rVV10 run on SnGeSe4 (C2/m) finished: volume = 25.2 Å³/atom
DFT-r2SCAN run on KLi2I3 (P-4m2), pressurized to 4 GPa finished: volume = 29.4 Å³/atom
DFT-PBEsol run on Ta4N3 (I4/mmm), +1.6% strain applied along the [001] axis finished: volume = 11.7 Å³/atom
optB86b-vdW run on BaMgCu (P4/nmm) finished: volume = 28.6 Å³/atom
DFT-PBEsol run on InCuC4N4 (P-43m) finished: volume = 21.8 Å³/atom
vdW-DF run on 4H-ZnS (P63mc), -0.5% uniaxial strain along [0001] finished: volume = 21.0 Å³/atom [lab value: unstrained ZnS (4-layer polytype, P63mc): volume = 19.81 Å³/atom (diffraction)]
HSE12 run on HgPb3Se2Te2 (P3m1) finished: volume = 40.1 Å³/atom
PET-OMat-S (machine-learned potential) run on LaZn2Al2 (I4/mmm) finished: volume = 20.1 Å³/atom [lab value: volume = 20.29 Å³/atom (diffraction)]
LAK run on Al5As2Sb3 (R-3m) finished: volume = 21.9 Å³/atom
PET-MAD-S 1.6+D3(BJ) (machine-learned potential) run on AlIn2As3 (P6_3mc) finished: volume = 26.1 Å³/atom
PET-MAD-S 1.6 (machine-learned potential) run on SnHgCu2Se3Te (Cm) finished: volume = 26.1 Å³/atom
DFT-PBEsol run on SnMg2GeN4 (Pmn2_1), -0.5% strain applied along the [100] axis finished: volume = 12.7 Å³/atom
optB88-vdW run on TiZrB4 (Immm) finished: volume = 9.6 Å³/atom
MACE-MPA-0+D3(BJ) (machine-learned potential) run on CaC2N2Se2 (C2/c) finished: volume = 19.1 Å³/atom
DFT-PBEsol run on GeSi7 (Cm) finished: volume = 20.3 Å³/atom
DFT-PBEsol run on NiRu3Mo2 (P-6m2) finished: volume = 13.6 Å³/atom
DFT-r2SCAN run on V2BiTaO10 (Amm2) finished: volume = 15.8 Å³/atom
r2SCAN+rVV10 run on Cd2Ti (P4/nmm) finished: volume = 19.3 Å³/atom
DFT (LDA) run on CrNb3C4 (Pm-3m) finished: volume = 10.4 Å³/atom
Tersoff (force field) run on GeSi5 (I-4m2), pressurized to 3 GPa finished: volume = 19.8 Å³/atom
DFT (LDA) run on CdAu2SiSeS2Te (Cm) (remark: doubtful: it relaxed to a cell whose proportions differ from the given one's by over 8%) finished: volume = 22.7 Å³/atom
DFT-r2SCAN run on Zr2B (R-3m) finished: volume = 17.0 Å³/atom
r2SCAN+D3(BJ) run on Ba2SrO3 (Cmcm) finished: volume = 19.1 Å³/atom
DFT-PBEsol run on BaMg4Ga2Si (P4/mmm) finished: volume = 23.4 Å³/atom
DFT-PBEsol run on Zn2Zr7HfMg2 (I4mm) finished: volume = 21.0 Å³/atom
DFT-PBEsol run on Nb3Ru4Cu (I4/mmm) finished: volume = 14.7 Å³/atom
DFT-r2SCAN run on Si5C4Ge (I-4) finished: volume = 12.0 Å³/atom
HISS run on Hg5ZnSe4Te2 (P3m1) finished: volume = 29.7 Å³/atom
MACE-MPA-0 (machine-learned potential) run on Si2ZrTiO8 (Imm2) finished: volume = 10.0 Å³/atom
DFT-r2SCAN run on AlAuMg4 (I422) finished: volume = 20.2 Å³/atom
PET-MAD-S 1.6 (machine-learned potential) run on CV2 (P-3m1) finished: volume = 10.7 Å³/atom [lab value: CV2 (Pbcn): volume = 10.99 Å³/atom (diffraction)]
DFT-PBEsol run on AlGa3N4 (P-43m), +2.4% (001) biaxial strain finished: volume = 11.4 Å³/atom